Calculated properties

r2SCAN+D3 predicts that InCsCl3 in I4/m has an enthalpy of formation of -1.8 eV/atom. Measurements on CdS (P63mc) find a formation enthalpy of -161.9 kJ/mol (hexagonal). MACE-MPA-0 (a learned potential that was trained on PBE), at its own relaxed structure and not DFT's gives wurtzite cadmium(II) sulfide in P63mc an enthalpy of formation of -0.6 eV/atom. revTPSS gives CdTm2S4 thiospinel an enthalpy of formation of -1.7 eV/atom. r2SCAN+D3 predicts that MnKCs2F6 in Fm-3m has an enthalpy of formation of -3.1 eV/atom. MS2 predicts that L12-ordered Pt3Co has an enthalpy of formation of -0.2 eV/atom. Experiment gives TiOCl (Pmmn) a formation enthalpy of -180 kcal/mol, or -2.6 eV/atom (298 K). DFT-PBEsol predicts that titanium(III) oxychloride in Pmmn has an enthalpy of formation of -2.4 eV/atom. revPBE+D3 gives NiSO4·H2O in C2/c (remark: D3 may have made this false) an enthalpy of formation of -1.1 eV/atom. When RhAl (Pm-3m) is measured, the formation enthalpy is -212.7 kJ/mol (powder, direct synthesis calorimetry). revPBE predicts that B2 rhodium aluminide has an enthalpy of formation of -1.1 eV/atom. revPBE predicts that alpha-boron suboxide has an enthalpy of formation of -0.7 eV/atom. DFT-r2SCAN gives PdCs2Se8 in I41/acd an enthalpy of formation of -0.6 eV/atom. In experiments on GaF3 (R-3c), the formation enthalpy is -1175 kJ/mol. vdW-DF-cx predicts that gallium trifluoride in R-3c has an enthalpy of formation of -2.6 eV/atom. Experimentally, Rh2S3 (Pbcn) has a formation enthalpy of -262.8 kJ/mol (298 K). MACE-MPA-0 (a learned potential that was trained on PBE), at its own relaxed structure and not DFT's gives bowieite (rhodium sesquisulfide) an enthalpy of formation of -0.4 eV/atom. Experiment gives Pb3Y5 (P63/mcm) a formation enthalpy of -535.2 kJ/mol (direct isoperibol calorimetry). vdW-DF-cx predicts that Pb3Y5 in P63/mcm has an enthalpy of formation of -0.7 eV/atom. PBE+D3 gives YAu3 in Pmmn an enthalpy of formation of -0.7 eV/atom. Experimentally, SrB6 (Pm-3m) has a formation enthalpy of -50.4 kcal/mol (298 K). DFT-PBE gives SrB6 in Pm-3m an enthalpy of formation of -0.5 eV/atom. Experimentally, SbI3 (R-3) has a formation enthalpy of -23 kcal/mol, or -0.249 eV/atom (BiI3 type, 298 K). SCAN gives rhombohedral antimony triiodide an enthalpy of formation of -0.3 eV/atom. As measured, NiS2 (Pa-3) has a formation enthalpy of -140 kJ/mol (298 K). PET-OMat (a learned potential that was trained on PBE), at its own relaxed structure and not DFT's gives vaesite (nickel disulfide) an enthalpy of formation of -0.2 eV/atom. Experimentally, Fe2Gd (Fd-3m) has a formation enthalpy of -34.79 kJ/mol (298 K, solution calorimetry in molten Al). r2SCANh predicts that C15 Fe2Gd in Fd-3m has an enthalpy of formation of 0.1 eV/atom. HSE06+D3 gives sodium indate in R-3m an enthalpy of formation of -1.8 eV/atom. r2SCAN0 predicts that Re2Cd2O7 in Fd-3m has an enthalpy of formation of -1.5 eV/atom. Measurements on SrCN2 (phase not stated) find a formation enthalpy of -72.5 kcal/mol (298 K). LAK predicts that beta-SrCN2 in R-3m has an enthalpy of formation of -1.0 eV/atom. r2SCAN+rVV10, corrected for spin-orbit coupling predicts that langasite-type STGS has an enthalpy of formation of -3.0 eV/atom. When BP (F-43m) is measured, the formation enthalpy is -115.5 kJ/mol (cubic, 298 K). PBE+D3 predicts that zinc-blende BP in F-43m has an enthalpy of formation of -0.5 eV/atom. r2SCAN+D4 gives NaGe3P3 in Pmc21 an enthalpy of formation of -0.2 eV/atom. When AgIO3 (Pca21) is measured, the formation enthalpy is -42.02 kcal/mol (298 K). r2SCANh predicts that silver iodate in Pca21 has an enthalpy of formation of -0.3 eV/atom. HSEsol gives potassium tetracyanocadmate in Fd-3m an enthalpy of formation of 0.0 eV/atom. HSEsol predicts that Al4BaSe7 in Pc has an enthalpy of formation of -1.3 eV/atom. rVV10 gives CrPdO2 delafossite an enthalpy of formation of -1.5 eV/atom. In the lab, BaI2 (Pnma) shows a formation enthalpy of -602 kJ/mol (298 K). r2SCAN+rVV10 gives orthorhombic barium iodide an enthalpy of formation of -2.1 eV/atom. RPBE predicts that Mn2BaP2 in I4/mmm has an enthalpy of formation of -0.8 eV/atom. When SiI4 (Pa-3) is measured, the formation enthalpy is -199.3 kJ/mol (298 K). MACE-MPA-0 (a learned potential that was trained on PBE), at its own relaxed structure and not DFT's gives SiI4 in Pa-3 an enthalpy of formation of -0.4 eV/atom. MS2 predicts that CuBaTeF in P4/nmm has an enthalpy of formation of -2.0 eV/atom.